Computed values

Task: estimate the DFT (PBEsol) result for θ-TaN [P-6m2] (-3% biaxial strain in the (0001) plane) (remark: without LO-TO splitting).
Answer: ω_max(Γ) 591 1/cm

Q: What does DFT (PBE) give for HfZrSi4 [Pmma] (+1% biaxial strain in the (010) plane)?
A: The lattice parameter a is 3.708 Å, the lattice parameter b is 3.667 Å, the c lattice constant is 14.84 Å, the mass density is 6.289 g/cm³, the average nearest-neighbor distance is 2.586 Å and the shortest center-to-vertex distance in the Si coordination polyhedron is 2.418 Å.

Task: estimate the HSE06@PBE result for SnGeO2 [Cmc21] (at 4.5 GPa).
Answer: computed electronic band gap 1.94 eV

Q: What does r2SCAN meta-GGA give for GaAl2N3 [Cmc2_1, no. 36] (ε_biax = -2.4% in the (001) plane)?
A: The computed lowest direct band-gap energy E_dir is 4.024 eV.
In experiments on GaAl2N3 (alloy, P63mc), the band gap is 4.87 eV (film, optical transmittance and reflectance).